Simulation summary

Be3SnS2Te2 (P3m1) (at 6 GPa) was studied in PET-OMat-S (machine-learned potential) (remark: without LO-TO splitting), where its highest zone-center phonon equals 701 cm-1.
Within r²SCAN, Ca4AsSbO (I4mm) (-0.8% biaxial strain in the (100) plane) (remark: without LO-TO splitting) is found to have a highest zone-center phonon of 401 cm-1.
Within r²SCAN, BiCuSeO (P4/nmm) (+0.75% biaxial strain in the (001) plane) (remark: without LO-TO splitting) is found to have a highest zone-center phonon of 408 cm-1.
epsilon-TiO ((0001) in-plane biaxial strain of +3%) was studied in PET-OMat-S (machine-learned potential) (remark: without LO-TO splitting), where its highest zone-center phonon equals 528 cm-1.
Within LDA, rhombohedral potassium silver fluoride KAgF6 (R-3m, no. 166) (at 4.5 GPa) (remark: without LO-TO splitting) is found to have a highest zone-center phonon of 657 cm-1.
Within PET-OMat-S (machine-learned potential), tetragonal intermetallic V4IrAu (P4/mmm, no. 123) (remark: without LO-TO splitting) is found to have a highest zone-center phonon of 287 cm-1.
Within HSE06, tetragonal barium ruthenium arsenide BaRuAs (P4/nmm, no. 129) (cell parameters taken from BaRuP) (remark: without LO-TO splitting) is found to have a highest zone-center phonon of 298 cm-1.
Within PBEsol, NiAs-type BaO (P63/mmc, no. 194) (remark: without LO-TO splitting) is found to have a highest zone-center phonon of 427 cm-1. Experimentally, BaO (Fm-3m) has a highest zone-centre phonon of 146 cm⁻¹ (infrared TO mode).
tetragonal Ba2SeH2 (I4/mmm, no. 139) (+1% biaxial (100) strain at constant perpendicular cell length) was studied in PET-OMat-S+D3(BJ) (machine-learned potential) (remark: without LO-TO splitting), where its highest zone-center phonon equals 827 cm-1.
Within HISS, trigonal cadmium zinc selenide CdZn2Se3 (P3m1, no. 156) (at 3 GPa) (remark: without LO-TO splitting) is found to have a highest zone-center phonon of 249 cm-1.
monoclinic Hg2Zn2Se3Te (Cm, no. 8) (cell parameters taken from Cd2Zn2Se3Te) was studied in PBEsol (remark: without LO-TO splitting), where its highest zone-center phonon equals 215 cm-1.
orthorhombic AgNCO (Cmcm, no. 63) was studied in HSE06+D3(BJ) (remark: without LO-TO splitting), where its highest zone-center phonon equals 2252 cm-1.